First-principles data

[r2SCAN+rVV10] CsVO3 (Pbcm): volume = 19 Å³ per atom [lab value: volume = 19.11 Å³/atom (diffraction)]
[DFT-PBE] Tl2SrO2F4 (Ccce): volume = 15 Å³ per atom